Computed values

Calculations on AuRuTi₂ in P4/mmm with PET-OMat-S (machine-learned potential) yield a shear modulus (Hill average) of 52.75 GPa, a Young's modulus (Hill average) of 143.0 GPa, an elastic constant C11 of 253.3 GPa, an elastic constant C12 of 113.0 GPa, an elastic constant C13 of 139.5 GPa and an elastic constant C33 of 196.7 GPa.
With rVV10, we obtain for a sheet of In3Ga3S2Te4 in Cm (2 layers) a mean electron effective mass of 0.29 m_e.
With vdW-DF2, we obtain for Ti_{Zn}⁰ in AlZnTi₂ in P4/mmm (vs. pure elements, 32 atoms/cell) (remark: doubtful: it includes the strain energy of another functional's geometry) a formation energy of 1.0 eV.
Calculations on Nb₅Ta₂ in R3̄m with hybrid DFT (HSE06) yield a density of states within about 0.2 eV of the Fermi level of 1.143 states/eV per atom.
With r2SCAN+SOC, we obtain for V_{La}⁰ in Ru₃Ta₂La in P4/mmm (supercell of 24 atoms) a density of states within about 0.4 eV of the Fermi level of 0.568 states/eV per atom.
Calculations on the (010) surface of SiC in Amm2 (15.7 Å film) with vdW-DF3-opt2 yield a theoretical band gap of 0.0 eV. Measurements on bulk SiC (8-layer polytype, P63mc) find a band gap of 2.8 eV (optical).
With DFT (r2SCAN), we obtain for Te_{Tl}⁰ in TlAsTe₂ in R3m (supercell of 28 atoms) a theoretical gap between filled and empty levels of 0.000 eV.
Calculations on a (001)-oriented surface of Au₆Pd₃Mn₂ in C2/m (9.8 Å thick film) with PBEsol+DMFT yield a largest lasting moment of a d shell in the paramagnet of 4.095 μB and a largest instantaneous moment of a d shell of 4.163 μB.
Calculations on MnCo2Ni5 in Fmm2 with DFT (r2SCAN) yield a lattice constant a of 4.946 Å, a lattice constant b of 8.159 Å, a lattice constant c of 8.692 Å, a density of 8.830 g/cm³, a mean distance to the nearest neighbour of 2.454 Å and a mean distance from Ni to its 12 nearest neighbours of 2.492 Å.
Calculations on a (100)-oriented surface of ordered SrZr₀.₅Ti₀.₅O₃ in I4/m (5.6 Å thick film) with DFT (r2SCAN) yield a mean distance to the nearest neighbour of 2.016 Å, a distance between the film's outermost nuclei of 4.819 Å and a shortest distance between two atoms of 1.772 Å.
Calculations on Fe₃Mn in P4/mmm with DFT-LDA yield a density of states within about 0.2 eV of the Fermi level of 1.175 states/eV per atom, a mean Fermi velocity of 2.321 10⁵ m/s, a spin polarisation near the Fermi level of 40.10 % and a largest spin moment on one atom of 2.204 μB.
With DFT (PBEsol), we obtain for a (101̄0)-oriented surface of Ga₂Ni₃Sc in P6₃/mmc (3.5 Å thick film) a density of states within about 0.2 eV of the Fermi level of 0.720 states/eV per atom.
With SevenNet-l3i5 (machine-learned potential), we obtain for Cu_{Se} (site 1 of 2) in gamma-InSe (1 out of 14) (remark: doubtful: it includes the strain energy of another functional's geometry) a substitution energy of 2.7 eV.
With HSE12, we obtain for a (112̄0)-oriented surface of Ga₂IrBa in R3̄m (6.4 Å thick film) a density of states within about 0.2 eV of the Fermi level of 0.534 states/eV per atom.
With hybrid DFT (HSE06), we obtain for a (110)-oriented surface of La₅CS₄ in I4/m (19.3 Å thick film) a theoretical band gap of 0.0 eV.
Calculations on S_{Pd}⁰ in AgPdS₄ in P2/c (supercell of 24 atoms) with DFT (PBEsol) (remark: doubtful: the cell's symmetry or starting geometry may have kept it from a lower structure) yield a density of states within about 0.4 eV of the Fermi level of 0.480 states/eV per atom.
Calculations on a (112̄0)-oriented surface of HgK₂Cs₂Sb₂ in R3̄m (15.2 Å thick film) with hybrid DFT (HSE06) yield an electron affinity of 2.1 eV.
Calculations on V_{S}⁰ (site 3 of 4) in Zn₂HgS₃ in Pmm2 (vs. pure elements, 48 atoms/cell) with WC yield a formation energy of 2.4 eV.
With DFT (PBEsol), we obtain for Si substituting for P in LaPO4 in P6222 (1 in 6) a net spin moment of the cell of 1 μB and a largest spin moment on one atom of 0.138 μB.
With DFT (PBEsol), we obtain for V_{Ga}⁰ in ordered TiMnRhGa₀.₅Al₀.₅ in P4̄m2 (supercell of 32 atoms) a mean outward shift of the defect site's first shell of neighbours of -0.145 Å and a largest shift of a host atom of 0.191 Å.
Calculations on Al₂AuCuSe₄ in I4̄ with DFT-LDA (remark: doubtful: it includes the strain energy of another functional's geometry) yield an energy of mixing from CuAlSe2 and AuAlSe2 in the I-42d structure of 2.620 meV/atom.
With r2SCAN+D3(BJ), we obtain for ordered HfSe₁.₂₅Te₀.₇₅ in Pm a formation energy of -1.3 eV/atom.
With DFT (PBEsol), we obtain for a (112̄0)-oriented surface of Al₄Cu₂Co in R3̄m (4.1 Å thick film) a surface energy of 1.6 J/m2.
Calculations on a (112̄0)-oriented surface of Hf₂CSe in R3m (10.1 Å thick film) with DFT (PBEsol) yield a surface energy of 2.3 J/m2.
With HSE12s, we obtain for the (010) surface of PdAu2Sn4 in C2/m (10.4 Å film) a density of states within about 0.2 eV of the Fermi level of 0.378 states/eV per atom.
Calculations on MgCaSbI in R3̄m with HSE06+D3 yield a mean electron effective mass of 0.35 m_e.
Calculations on In_{Ca} in AlCaLiN₂ in P2₁/c (1 out of 8) with hybrid DFT (HSE06) yield a theoretical widest gap near the Fermi level of 1.879 eV, a theoretical gap between filled and empty levels of 0.690 eV, a net spin moment of the cell of 1 μB and a largest spin moment on one atom of 0.158 μB.
Calculations on a two-dimensional (2D) nanosheet of Pt₂TaS₂Se₄ in Cm (2L) with r2SCAN+D3(BJ) yield a cleavage energy of 0.5 J/m2.
Calculations on a (010)-oriented surface of La₂I₅ in P2₁/m (8.6 Å thick film) with DFT (r2SCAN) yield an electron affinity of 3.3 eV.
With DFT (r2SCAN), we obtain for As_{Si} (next to 5 Hf, 3 Pd and 1 Si) in PdHf₂Si₂ in C2/m (1 out of 12) a density of states within about 0.4 eV of the Fermi level of 0.395 states/eV per atom.
Calculations on PtZrSe₂Te₂ in P3m1 with r2SCAN+rVV10 yield a lattice constant a of 3.899 Å and a lattice constant c of 23.55 Å.
With rVV10, we obtain for a two-dimensional (2D) nanosheet of Sn₄ZrS₂Se₈ in Cm (1L) a cleavage energy of 0.4 J/m2.